[rev-vdW-DF2] HgMgO2 (space group R-3m), -1.2% [0001] uniaxial strain: V/N = 13.5 Å³ per atom
[LDA] Ga4SeTe3 (space group Pm): V/N = 28.0 Å³ per atom
[HSE06] eta-AuSn4 (space group Ccce), +1.6% [001] uniaxial strain: V/N = 25.5 Å³ per atom; vs experiment: unstrained AuSn4 (Aea2): volume = 24.84 Å³/atom (diffraction)
[PBEsol] Al4Ca2S5Se3 (space group P1): V/N = 22.4 Å³ per atom
[PBEsol] SrF2 (space group Pnnm): V/N = 19.2 Å³ per atom; vs experiment: SrF2 (Fm-3m): volume = 16.26 Å³/atom (diffraction)
[r2SCAN] GeO5Sr3 (space group P-43m): V/N = 16.6 Å³ per atom
[BEEF-vdW] Ba2Rh2Si5Ge (space group Amm2): V/N = 20.0 Å³ per atom
[TPSS] NbRu3Si2 (space group P4/mmm): V/N = 13.5 Å³ per atom
[PET-MAD-S 1.6+D3(BJ) (machine-learned potential)] Cd2MgSTe3Zn (space group Pm): V/N = 29.8 Å³ per atom
[rMS-RPBEl] Cs2La2SSe3 (space group P3m1), ε_biax = -0.75% in the (0001) plane: V/N = 36.3 Å³ per atom
[CHGNet 0.3.0 (machine-learned potential)] In2O3 (space group Pbcn), +0.75% uniaxial strain along [010]: V/N = 12.9 Å³ per atom; vs experiment: unstrained In2O3 (R-3c): volume = 12.61 Å³/atom (diffraction)
[MACE-MPA-0+D3(BJ) (machine-learned potential)] Bi2OS2 (space group P4/nmm), ε_biax = -1.5% in the (110) plane: V/N = 21.0 Å³ per atom
[optB88-vdW] GeSi6Sn3 (space group R3m): V/N = 25.3 Å³ per atom
[EAM (force field)] AlCuNiTi (space group F-43m): V/N = 14.2 Å³ per atom
[SevenNet-l3i5 (machine-learned potential)] IrLiSe2 (space group P-3m1): V/N = 19.1 Å³ per atom
[PET-OMat-S (machine-learned potential)] PbMgSnHgTe4 (space group P2/m): V/N = 31.4 Å³ per atom
[GFN1-xTB (tight binding)] SiGe (space group P-6m2): V/N = 23.2 Å³ per atom
[r2SCAN0] Ga5AlSb6 (space group C222): V/N = 28.4 Å³ per atom
[PBEsol] BeLiN (space group P21/c): V/N = 8.4 Å³ per atom; vs experiment: volume = 8.58 Å³/atom (diffraction)
[HSE06] Cr2Ru (space group Fd-3m): V/N = 11.8 Å³ per atom
[LDA] PbGe2Si5 (space group P3m1): V/N = 21.8 Å³ per atom
[MACE-MPA-0 (machine-learned potential)] Al3Co4Sn (space group P4/mmm): V/N = 12.4 Å³ per atom
[PET-MAD-S 1.6 (machine-learned potential)] CdInGaSe2Te2 (space group C2), at 1 GPa: V/N = 30.4 Å³ per atom
[PET-OMat-S (machine-learned potential)] AlCaMg (space group P-62m): V/N = 25.8 Å³ per atom